DFT results

According to DFT-PBEsol, Mn2GaBi3 [P-4m2] has a C13 of 46.01 GPa, a C33 of 120.7 GPa, a C44 of 25.20 GPa, a maximum local spin moment of 3.458 μB, a Hill-averaged Poisson ratio of 0.306 and an aggregate compressional wave velocity VP of 3.059 km s⁻¹.

According to DFT-HSE06, Zr₂AuZn [Cmmm] has a softest optical mode frequency at q = 0 (negative if unstable) of 83.83 cm^-1.

According to MACE-MPA-0 (machine-learned potential), 15R-silicon carbide [R3m] (under biaxial strain of +1.6% in the (11-20) plane) has a volume per atom of 11 Å³/atom. Experiment gives unstrained SiC (P3m1) a volume of 10.33 Å³/atom (diffraction).

At the DFT (LDA) level, CaAl₂C₂ [P-3m1] shows a heat of formation of -0.3 eV/atom.